{"formula": "BaLu2ZnO5", "sg": "I4/mcm", "xc": "DFT-r2SCAN", "volume [Å³/atom]": 13.1}
{"formula": "CdMn4Se5", "sg": "I-4", "xc": "r2SCAN+rVV10", "volume [Å³/atom]": 25.3}
{"formula": "Na2RuNbO6", "sg": "P21/c", "xc": "r2SCAN+rVV10", "volume [Å³/atom]": 11.1}
{"formula": "CsRbPd", "sg": "Pnma", "xc": "DFT-r2SCAN", "volume [Å³/atom]": 41.7}
{"formula": "CaZn3S4", "sg": "P-43m", "xc": "r2SCANh", "volume [Å³/atom]": 22.1}
{"formula": "BaSmMn2O5", "sg": "P4/mmm", "xc": "DFT-HSE06", "volume [Å³/atom]": 13.3}
{"formula": "VO2", "sg": "P21/c", "experiment": "volume = 9.79 Å³/atom (diffraction)", "xc": "DFT-HSE06", "volume [Å³/atom]": 11.0}
{"formula": "Li8Pb3", "sg": "R-3m", "experiment": "volume = 19.03 Å³/atom (diffraction)", "xc": "DFT-r2SCAN", "volume [Å³/atom]": 18.9}
{"formula": "LaCoNS", "sg": "P63mc", "xc": "r2SCAN+rVV10", "volume [Å³/atom]": 18.1}
{"formula": "Cu2TeCl6", "sg": "R-3", "xc": "r2SCAN+rVV10", "volume [Å³/atom]": 23.5}
{"formula": "anti-CdI2-type Ti2O", "xc": "DFT-PBEsol", "volume [Å³/atom]": 11.9}
{"formula": "KNaS2O7", "sg": "P1", "experiment": "KNaS2O7 (P-1): volume = 14.00 Å³/atom (diffraction)", "xc": "DFT-r2SCAN", "volume [Å³/atom]": 15.0}
{"formula": "CuCoGa4S8", "sg": "C2", "xc": "DFT-r2SCAN", "volume [Å³/atom]": 20.3}
{"formula": "LiZn2AlS4", "sg": "I-42m", "xc": "DFT-r2SCAN", "volume [Å³/atom]": 19.6}
{"formula": "Mn2Rh4AlSb", "sg": "P4/mmm", "xc": "DFT-r2SCAN", "volume [Å³/atom]": 14.5}
{"formula": "VPSe3", "sg": "R-3", "xc": "r2SCAN+rVV10", "volume [Å³/atom]": 22.3}
{"formula": "PrZn2", "sg": "Imma", "xc": "DFT-PBE", "volume [Å³/atom]": 22.0}
{"formula": "NbRhSi", "sg": "Pnma", "experiment": "volume = 14.48 Å³/atom (diffraction)", "xc": "DFT-r2SCAN", "volume [Å³/atom]": 14.6}
{"formula": "Rb2Mn2CrS4", "sg": "Ima2", "xc": "DFT-r2SCAN", "volume [Å³/atom]": 24.3}
{"formula": "MnPt", "sg": "I41/amd", "experiment": "MnPt (P4/mmm): volume = 14.66 Å³/atom (diffraction)", "xc": "DFT-PBE", "volume [Å³/atom]": 14.6}
{"formula": "NSF", "sg": "P1", "xc": "r2SCAN+rVV10", "volume [Å³/atom]": 17.1}
{"formula": "Li3Cu5Hf2S8", "sg": "P-42m", "xc": "DFT-PBE", "volume [Å³/atom]": 20.2}
{"formula": "LiNbIrGa", "sg": "F-43m", "xc": "DFT-r2SCAN", "volume [Å³/atom]": 14.4}
{"formula": "Al2SiO5", "sg": "Cc", "experiment": "Al2SiO5 (P-1): volume = 9.14 Å³/atom (diffraction)", "xc": "r2SCAN0", "volume [Å³/atom]": 9.0}